{"compound": "Al2 Fe1 O12 P3", "space_group": "P1", "method": "r2SCAN+U", "elastic tensor component C24 [GPa]": -0.2, "elastic tensor component C25 [GPa]": 0.2, "elastic tensor component C26 [GPa]": -0.1, "elastic tensor component C34 [GPa]": -1.5, "elastic tensor component C35 [GPa]": 0.3, "elastic tensor component C36 [GPa]": 0.5}
{"compound": "K3 Li1 O4 Si1", "space_group": "P21/c", "observed": "volume = 15.41 Å³/atom (diffraction)", "method": "DFT-r2SCAN", "atomic volume [Å3/atom]": 15.2}
{"compound": "V4Al3", "space_group": "I4/mmm", "method": "DFT-r2SCAN", "modulus of rigidity [GPa]": 97.3, "Young modulus [GPa]": 241, "Poisson's ratio (μ)": 0.24, "D_calc [g cm⁻³]": 4.76, "bulk modulus [GPa]": 152, "universal elastic anisotropy index": 0.46}
{"compound": "Al3AsTe3", "space_group": "Cm", "method": "r2SCAN+rVV10", "average Bader volume per Al atom [Å3]": 8.4, "average Bader volume per As atom [Å3]": 39.4, "average Bader volume per Te atom [Å3]": 45.4}